Calculations on ScMn₆Sn₆ (P6/mmm, no. 191) with r²SCAN yield a mean atomic volume of 18.7 Å³/atom. Calculations on Y₃Pd₅ (P6̄2m, no. 189) with r²SCAN yield a mean atomic volume of 20.1 Å³/atom. With r²SCAN, we obtain for hexagonal zirconium ruthenium phosphide a mean atomic volume of 15.2 Å³/atom. With r²SCAN, we obtain for Ca₃MgO (Pm3̄m, no. 221) a mean atomic volume of 24.4 Å³/atom. With r2SCAN+rVV10, we obtain for MgAl₂Se₂S₂ (R3̄m, no. 166) a mean atomic volume of 22.4 Å³/atom. Calculations on Zr₂NiAl₃ (R3̄m, no. 166) with r2SCAN+rVV10 yield a mean atomic volume of 16.5 Å³/atom. Calculations on Ti₄C₃N (R3̄m, no. 166) with r2SCAN+rVV10 yield a mean atomic volume of 9.9 Å³/atom. Calculations on CuGa₂AsTe₂ (I4̄m2, no. 119) with r2SCAN+rVV10 yield a mean atomic volume of 25.4 Å³/atom. Calculations on AcSc₁₁Al₁₂N₂₄ (Pm, no. 6) with r²SCAN yield a mean atomic volume of 12.5 Å³/atom. With r²SCAN, we obtain for TaPd₂ (Immm, no. 71) a mean atomic volume of 15.5 Å³/atom. When it is measured, the volume is 15.36 Å³/atom (diffraction). With PBEsol, we obtain for SrRh₂Ga₂ (Fddd, no. 70) a mean atomic volume of 19.9 Å³/atom. With HSE06, we obtain for Zn₄Fe₄Rh₃VO₁₆ (C2/m, no. 12) a mean atomic volume of 10.8 Å³/atom. Calculations on CoRu11O48 (P1) with r2SCAN+rVV10 yield a mean atomic volume of 14.3 Å³/atom. With r²SCAN, we obtain for LiMnSiO₄ (Cmcm, no. 63) a mean atomic volume of 9.7 Å³/atom. With r2SCAN+rVV10, we obtain for Ti2PSe2 (R-3m) a mean atomic volume of 19.1 Å³/atom. Calculations on LuY₂O₂Se₂Br (I4mm, no. 107) with r²SCAN yield a mean atomic volume of 21.2 Å³/atom.